At the DFT (PBEsol) level, bcc Na shows an average volume per atom of 36.3 Å^3/atom. Experiment gives Na (Im-3m) a volume of 37.71 Å³/atom (5 K, diffraction). At the DFT (PBEsol) level, the strontium molybdenum tungsten oxide Sr$_2$MoWO$_8$ (space group I-4, #82) shows an average volume per atom of 14.5 Å^3/atom. At the PET-OMat-S (machine-learned potential) level, ordered Sc$_{0.5}$In$_{0.5}$N (space group P3m1, #156) shows an average volume per atom of 15.2 Å^3/atom. According to DFT-LDA, In$_3$P$_2$As (space group I-4m2, #119) has an average volume per atom of 25.5 Å^3/atom. At the PET-MAD-S 1.6 (machine-learned potential) level, MgGeN$_2$ (space group P3m1, #156) (-0.8% (0001) biaxial strain) shows an average volume per atom of 11.8 Å^3/atom. According to DFT (PBEsol), Au$_2$InSn intermetallic (space group P-6m2, #187) has an average volume per atom of 22.1 Å^3/atom. At the DFT (r2SCAN) level, WC-type NbN (space group P-6m2) (-2% uniaxial strain along [11-20]) shows an average volume per atom of 10.7 Å^3/atom. Measurements on unstrained NbN (P-6m2) find a volume of 10.44 Å³/atom (diffraction). According to DFT (r2SCAN), Ti$_2$SnC MAX phase has an average volume per atom of 14.9 Å^3/atom. According to DFT (PBE), ZnO (space group F-43m) (+1.2% uniaxial strain along [110]) has an average volume per atom of 12.4 Å^3/atom. As measured, unstrained ZnO (P63mc) has a volume of 11.90 Å³/atom (298 K, diffraction). According to EAM (force field), Cu$_2$Al$_3$ intermetallic (space group P-3m1, #164) (+1% (0001) biaxial strain) has an average volume per atom of 13.9 Å^3/atom. According to DFT (PBEsol), B2 CoGa (space group Pm-3m, #221) has an average volume per atom of 11.5 Å^3/atom. Measurements on CoGa (Pm-3m) find a volume of 11.92 Å³/atom (diffraction). At the DFT (PBEsol) level, Li2O (space group Fm-3m) (-2% biaxial strain in the (001) plane) shows an average volume per atom of 7.7 Å^3/atom. Experimentally, unstrained Li2O (Fm-3m) has a volume of 8.22 Å³/atom (diffraction). According to DFT (PBEsol), La$_2$PTe (space group P4/mmm, #123) has an average volume per atom of 29.7 Å^3/atom. According to DFT (PBEsol), the barium nitride Ba$_2$N (space group R-3m, #166) (+2% (0001) biaxial strain) has an average volume per atom of 34.4 Å^3/atom. As measured, unstrained Ba2N (R-3m) has a volume of 35.03 Å³/atom (293 K, diffraction). According to EAM (force field), Ta (space group Im-3m, #229) (-0.75% (001) biaxial strain) has an average volume per atom of 17.9 Å^3/atom. Measurements on unstrained Ta (Im-3m) find a volume of 18.06 Å³/atom (diffraction). According to MACE-MPA-0 (machine-learned potential), tetragonal LaC$_2$ (+1% uniaxial deformation along [110]) has an average volume per atom of 17.3 Å^3/atom. Measurements on unstrained LaC2 (I4/mmm) find a volume of 16.95 Å³/atom (diffraction).